Q: What does GW (G0W0 from PBEsol) give for ScInBN3 (P3m1)?
A: The computed band gap is 1.94 eV.

Q: What does GGA-PBE give for ScGaMgO4 (R3m) (+3% biaxial strain in the (10-10) plane)?
A: The computed band gap is 2.82 eV.

Task: estimate the r2SCAN+rVV10 result for B1 ZnO.
Answer: computed band gap 1.52 eV
As measured, ZnO (adamantine, P63mc) has a band gap of 3.3 eV (300 K).

Task: estimate the r2SCAN+D3(BJ) result for rutile GeO2 (input structure in space group 58, Pnnm).
Answer: computed band gap 1.97 eV
When it is measured, the band gap is 4.68 eV (rutile, 10 K, optical absorption).

Q: What does GGA-PBEsol give for LaCuOSe (P4/nmm) (uniaxial strain ∥ [100]: +2%, transverse dimensions constant)?
A: The computed band gap is 1.40 eV.
In experiments on unstrained LaCuOSe (P4/nmm), the band gap is 2.8 eV (powder, diffuse reflectance absorption edge).

Q: What does WC give for MgCdZnS3 (P3m1)?
A: The computed band gap is 1.60 eV.

Q: What does DFT-LDA give for LiAlI4 (P-4m2) (remark: doubtful: the gap is so narrow that the bands may be crossed or inverted)?
A: The computed band gap is 0.03 eV.

Q: What does HSE06@PBE give for Zn4SnGeSi2N8 (P1) (-2% biaxial strain in the (001) plane)?
A: The computed band gap is 3.48 eV.

Q: What does revPBE give for hexagonal La2O3?
A: The computed band gap is 3.89 eV.
In experiments on La2O3 (P-3m1), the band gap is 5.8 eV (hexagonal).

Q: What does HSE06@PBE give for NaLiTa2O6 (R3)?
A: The computed band gap is 5.17 eV.

Q: What does HSEsol give for ScGaS3 (P3m1) (at 0.5 GPa)?
A: The computed band gap is 2.30 eV.

Task: estimate the HSE06 hybrid DFT result for KLaRu2O6 (Amm2) (biaxial ε_∥ = +1.2%, (001) plane).
Answer: computed band gap 0.00 eV

Q: What does PBE0 give for CuP2SbSe6 (P-31c) (-0.8% biaxial strain in the (11-20) plane)?
A: The computed band gap is 2.10 eV.

Task: estimate the HSE06 hybrid DFT result for Ba2SnRuO6 (P4/mmm).
Answer: computed band gap 0.00 eV

Task: estimate the DFT-LDA result for ordered Cd0.8Hg0.2S (Imm2) (biaxial ε_∥ = +3%, (001) plane).
Answer: computed band gap 0.37 eV

Task: estimate the GW (G0W0 from PBEsol) result for InGa3P4 (P-4m2).
Answer: computed band gap 1.96 eV

Q: What does GGA-PBEsol give for HfMoN2 (P-6m2) ([11-20]–[0001] shear strain: +2.25%)?
A: The computed band gap is 0.00 eV.

Q: What does GGA-PBEsol give for Fe2Mo (P63/mmc) (biaxial ε_∥ = +2%, (10-10) plane) (remark: doubtful)?
A: The computed band gap is 0.00 eV.

Task: estimate the HSE06@PBE result for ordered K0.5Li0.5TaO3 (R3).
Answer: computed band gap 4.68 eV

Q: What does r2SCAN meta-GGA give for Hf3ZrO8 (P-4m2)?
A: The computed band gap is 4.94 eV.

Q: What does GGA-PBE give for Hf3Ta2Ga3 (P63/mcm)?
A: The computed band gap is 0.00 eV.

Task: estimate the HSE06@PBE result for ordered Mg0.5Zn0.5GeO3 (R3) (in the MgZnSn2O6 lattice).
Answer: computed band gap 3.36 eV

Task: estimate the GGA-PBEsol result for WFe (Cmmm) ((001) in-plane biaxial strain of -3.6%, no out-of-plane cell relaxation).
Answer: computed band gap 0.00 eV

Q: What does LDA (VWN) give for ZrNi5 (F-43m)?
A: The computed band gap is 0.00 eV.
Experiment gives it a band gap of 0 eV (AuBe5 type, a metal, no gap).